With r2SCAN, we obtain for BaSrPb$_{2}$Zn$_{2}$N$_{4}$ (space group Amm2) (fixed BaSrCa$_{2}$Zn$_{2}$N$_{4}$ cell) a mean nearest-neighbour distance of 2.081 angstrom and a mean first-shell distance at the Pb site of 2.636 angstrom.
Calculations on Pb3Mg3S2Se4 (space group Cm) with mBJ yield an electron effective mass m* of 0.74 m_e.
In the lab, AlN (P63mc) shows a volume of 10.43 Å³/atom (diffraction). Calculations on zinc-blende aluminium nitride with PBEsol yield a mean atomic volume of 10.5 Å³/atom.
Calculations on Cs2U2O7 (space group C2/m) with r2SCAN (remark: without LO-TO splitting) yield an ω$_{max}$(Γ) of 772 cm^-1.